Calculated properties

According to DFT-PBEsol, Hf$_{3}$Ni$_{2}$IrCu$_{3}$Al$_{3}$ in No. 44 has an electronic density of states near the Fermi level (within about 0.4 eV) of 0.475 states/eV per atom, a Hill-averaged shear modulus G$_{H}$ of 45.63 GPa, a VRH Young's modulus of 125.6 GPa, a maximum phonon frequency at Γ (simulation cell) of 309.6 cm-1, an excess enthalpy over a mechanical mixture of F$\bar{4}$3m HfIrCuAl and F$\bar{4}$3m HfNiCuAl of 5.296 meV per atom and a Poisson's ratio (Voigt–Reuss–Hill average) of 0.376. At the HISS level, MgHfP2 in R-3m shows an electronic density of states near the Fermi level (within about 0.4 eV) of 0.067 states/eV per atom. According to DFT (r2SCAN), Hf$_{3}$ScTi$_{4}$As$_{4}$ in No. 107 has an electronic density of states near the Fermi level (within about 0.4 eV) of 0.522 states/eV per atom. According to hybrid DFT (HSE06), Fe$_{2}$Al in No. 139 (remark: doubtful: it relaxed to a cell whose proportions differ from the given one's by over 8%) has an electronic density of states near the Fermi level (within about 0.4 eV) of 0.262 states/eV per atom, a spin polarization near E$_{F}$ of -14.70 % and a largest local magnetic moment (spin contribution) of 2.962 μ_B. At the HSE12 level, Y$_{2}$Co$_{3}$Ge in No. 166 shows an electronic density of states near the Fermi level (within about 0.4 eV) of 0.446 states/eV per atom and a maximum phonon frequency at Γ (simulation cell) of 307.5 cm-1. At the DFT (r2SCAN) level, MgZr$_{2}$In in No. 65 shows an electronic density of states near the Fermi level (within about 0.4 eV) of 0.779 states/eV per atom. According to LAK, Pt2AgAu5 in I4/mmm has an electronic density of states near the Fermi level (within about 0.4 eV) of 0.356 states/eV per atom. According to HISS, ZrTiGe in No. 129 has an electronic density of states near the Fermi level (within about 0.4 eV) of 0.564 states/eV per atom. At the WC level, Sr$_{3}$Hf$_{3}$Sb$_{2}$P$_{4}$ in No. 2 (on the lattice of Ba3Hf3Sb2P4) shows an electronic density of states near the Fermi level (within about 0.4 eV) of 0.235 states/eV per atom. According to DFT (r2SCAN), MnPt in Pmma has an electronic density of states near the Fermi level (within about 0.4 eV) of 0.378 states/eV per atom and a largest local magnetic moment (spin contribution) of 4.099 μ_B. As measured, MnPt (P4/mmm) has an ordered moment of 4.3 μB (powder, for Mn, 295 K, neutron diffraction). At the DFT (LDA) level, HfNb$_{2}$V$_{3}$N$_{6}$ in No. 149 shows an electronic density of states near the Fermi level (within about 0.4 eV) of 0.469 states/eV per atom and a largest local magnetic moment (spin contribution) of 0.000 μ_B. According to LAK, Fe3GaPb2 in P6/mmm has an electronic density of states near the Fermi level (within about 0.4 eV) of 0.457 states/eV per atom and a largest local magnetic moment (spin contribution) of 2.768 μ_B.